Calculations on NiCu10Al3 (No. 156) with PBEsol yield an atomic volume of 12 Å3/atom.
With PBEsol, we obtain for TaNbRu2Co4 (No. 25) an atomic volume of 13 Å3/atom.
With r²SCAN+rVV10, we obtain for GeWS2Se2 (No. 164) an atomic volume of 20 Å3/atom.
With r²SCAN+rVV10, we obtain for SrCuO2 (No. 63) (-1% axial strain in the [010] direction) an atomic volume of 13 Å3/atom.
Calculations on Pd5GaP (No. 123) with optB88-vdW yield an atomic volume of 15 Å3/atom.
Calculations on CdSnO2 (No. 25) with rVV10 yield an atomic volume of 18 Å3/atom.
Calculations on VAu5Ag2 (No. 139) with PBEsol yield an atomic volume of 17 Å3/atom.
Calculations on CsAlTe2 (No. 15) with PBEsol yield an atomic volume of 39 Å3/atom.
Calculations on RuNiCu (Imm2) (+2.4% uniaxial strain along [010]) with PBEsol yield an atomic volume of 12 Å3/atom.
Calculations on Mo3Si5C8 (No. 156) with PBEsol yield an atomic volume of 11 Å3/atom.
With PBEsol, we obtain for Zr8In4Cd3Ga (No. 139) an atomic volume of 21 Å3/atom.
With SevenNet-0 (machine-learned potential), we obtain for MnRh2In (P4/mmm) (+2% biaxial strain in the (001) plane) an atomic volume of 16 Å3/atom.
Calculations on KSrP (P4/nmm) with LAK yield an atomic volume of 36 Å3/atom.
Calculations on MgCdHgTe3 (C2221) with PBEsol yield an atomic volume of 34 Å3/atom.
With PET-MAD-S 1.6 (machine-learned potential), we obtain for GaAl4N2As3 (No. 119) an atomic volume of 17 Å3/atom.
With HSE06+D3, we obtain for BeSe (No. 164) an atomic volume of 18 Å3/atom.
Calculations on YRu (No. 194) with WC yield an atomic volume of 22 Å3/atom.
Calculations on Sn3P4 (No. 215) (at 2 gigapascals) with LDA yield an atomic volume of 23 Å3/atom.
With r2SCAN, we obtain for Ba2Pt3AuSn4 (No. 115) an atomic volume of 25 Å3/atom.
With PET-OMat-S (machine-learned potential), we obtain for Fe5Ge (No. 164) ((11-20) plane strained biaxially by +1%) an atomic volume of 12 Å3/atom.
With PET-OMat-S (machine-learned potential), we obtain for scheelite-type LuVO4 (No. 88) an atomic volume of 12 Å3/atom. Experiment gives LuVO4 (I41/amd) a volume of 12.80 Å³/atom (298 K, diffraction).
With PET-OMAD-S+D3(BJ) (machine-learned potential), we obtain for C4H6O2S2 (No. 2) an atomic volume of 10 Å3/atom. As measured, it has a volume of 10.92 Å³/atom (153 K, diffraction).
Calculations on N (No. 20) (at 1.5 gigapascals) with PET-OMAD-S+D3(BJ) (machine-learned potential) yield an atomic volume of 17 Å3/atom.
Calculations on Li2MgPbS4 (No. 82) with r2SCAN yield an atomic volume of 23 Å3/atom.